DFT-PBEsol gives Li3AuI4 [I4/mmm] a computed E_gap of 0.00 eV. PET-OMat-S (machine-learned potential) gives GeSe2 [I-42d] (+3% uniaxial strain along [001]) (remark: without LO-TO splitting) a maximum zone-center phonon frequency (no LO-TO splitting) of 278 cm^-1. HSEsol gives AlGa2N2Sb [P3m1] a computed E_gap of 0.00 eV. DFT-PBEsol predicts that Ge3C [Pmn21] has a computed E_gap of 0.00 eV. PBE0 predicts that ordered Sn0.25Si0.75 [P-3m1] (-1% (10-10) biaxial strain) has a computed minimum vertical band gap of 1.109 eV. DFT-PBE gives Pt3W4 [I4mm] an E_f of -0.09 eV per atom. DFT-r2SCAN predicts that ordered Sc0.75Al0.25N [I4/mmm] (+1% (001) biaxial strain) (remark: without LO-TO splitting) has a maximum zone-center phonon frequency (no LO-TO splitting) of 629 cm^-1. DFT-PBE predicts that TiSnC2 [R-3m] has an electronic density of states near the Fermi level (within about 0.2 eV) of 0.232 states/eV per atom and a Fermi velocity averaged over the Fermi surface of 5.133 10⁵ m/s. PET-OMAD-S (machine-learned potential) predicts that Nb7V [P2/m] has a wavenumber of the lowest-lying optical phonon at the Brillouin zone centre (negative if imaginary) of 67.94 cm^-1. DFT-PBE gives BiCu2SbS4 [P21/m] (+1.2% uniaxial strain parallel to [010]) a mean atomic volume of 22.0 Å^3/atom. DFT-PBEsol gives SrRbI3 [Pnma] an average electron effective mass of 0.66 mₑ. PET-OMAD-S (machine-learned potential) predicts that WRuN2 [R-3m] has a wavenumber of the lowest-lying optical phonon at the Brillouin zone centre (negative if imaginary) of -268.1 cm^-1. In the lab, BiSbO4 (C2/c) shows a highest zone-centre phonon of 783 cm⁻¹ (powder, Raman). DFT-PBE predicts that bismuth antimonate [Cmmm] (remark: without LO-TO splitting) has a maximum zone-center phonon frequency (no LO-TO splitting) of 664 cm^-1. DFT (LDA) predicts that GaIn2Se3 [C2/m] has a bulk modulus B of 33 GPa. DFT-PBE gives Na6SiTe [P-6m2] an electronic density of states near the Fermi level (within about 0.2 eV) of 0.228 states/eV per atom. DFT (LDA) gives Ga4Cr [Im-3m] (remark: doubtful: it includes the strain energy of another functional's geometry) an E_f of -0.18 eV per atom.